Calculated properties

β-PbF$_{2}$ by PBE0 → T$_{Debye}$ 232 K; vs experimental value: Debye temperature 225 K (cubic, single crystal)
α-BeH$_{2}$ by r²SCAN, Reuss's bound, as under hydrostatic pressure → bulk modulus B 26 GPa
Zr-Al compound Zr$_{3}$Al [Pm-3m, no. 221] by PBE+D3 → V/N 20.2 Å^3/atom; vs experimental value: volume 21.18 Å³/atom (diffraction)
Nb5Ge3 [I4/mcm], on the r2SCAN structure by RPA → atomisation energy per atom 6.36 eV atom⁻¹
B1 ZrC by BLYP → V/N 13.5 Å^3/atom; vs experimental value: volume 12.98 Å³/atom (298 K, diffraction)
copper nitride Cu$_{3}$N [Pm-3m, no. 221] by r²SCAN → E$_{f}$ 0.24 eV atom⁻¹; vs experimental value: formation enthalpy 17.7 kcal/mol, or 0.192 eV/atom
sulvanite Cu$_{3}$VS$_{4}$ [P-43m, no. 215] by PBE0 → computed minimum direct band gap 3.12 eV
NbFeSb [F-43m] by vdW-DF3-opt2 → speed of sound for longitudinal waves 5.73 km s⁻¹, shear wave velocity 3.08 km s⁻¹, T$_{Debye}$ 394 K; vs experimental value: Debye temperature 375 K (polycrystal, calorimetric, C/T vs T² fit below 11 K)
chalcopyrite AgGaSe2 [I-42d] by RPBE → computed bandgap energy 0.28 eV; vs experimental value: band gap 1.7 eV (optical absorption edge)
orthorhombic CoP by r²SCAN → effective isotropic shear modulus μ 118 GPa, polycrystalline Young's modulus E 296 GPa, Poisson coefficient ν in the isotropic approximation 0.253, elastic constant C$_{11}$ 382 GPa, elastic constant C$_{12}$ 125 GPa, elastic constant C$_{13}$ 115 GPa
Ruddlesden-Popper Ba$_{2}$ZrS$_{4}$ by r²SCAN+rVV10 → V/N 27.7 Å^3/atom
cubic perovskite CaTiO$_{3}$ by r²SCAN → V/N 11.5 Å^3/atom; vs experimental value: CaTiO3 (Pnma): volume 11.17 Å³/atom (298 K, diffraction)